Simulation summary

YAlO3 in Pnma by revPBE → static permittivity 19.2; vs lab value: static permittivity = 16 (orthorhombic, at 1 MHz)
tetragonal TlInSe2 in I4/mcm by r²SCAN0 → volume 28.6 Å³/atom; vs lab value: volume = 27.90 Å³/atom (diffraction)
CdSiP2 in I-42d by HSE06 hybrid DFT → energy of formation -0.28 eV/atom; vs lab value: formation enthalpy = -108.8 kJ/mol
Fe3Al2Si3O12 in Ia-3d by r²SCAN+U → volume 9.6 Å³/atom; vs lab value: volume = 9.57 Å³/atom (293 K, diffraction)
Sr2CuO2Br2 in I4/mmm by B3LYP (remark: it relaxed far from the starting structure) → lattice constant a 4.010 Å, lattice constant c 24.663 Å; vs lab value: a = 3.991, c = 17.136 Å (single crystal, single-crystal X-ray diffraction)
Ba4Ru3O10 in Cmce by HSE06 hybrid DFT → elastic constant C33 158 GPa, elastic constant C44 53.4 GPa, elastic constant C66 45.4 GPa
ZrB12 in Fm-3m by GGA-PBE → volume 7.8 Å³/atom; vs lab value: volume = 7.82 Å³/atom (293 K, diffraction)
Ca2CuO3 in Immm by MS2 → longitudinal speed of sound 7.08 km/s, transverse speed of sound 4.03 km/s, Debye temperature 565 K; vs lab value: Debye temperature = 513 K (polycrystal, calorimetric, heat capacity fit)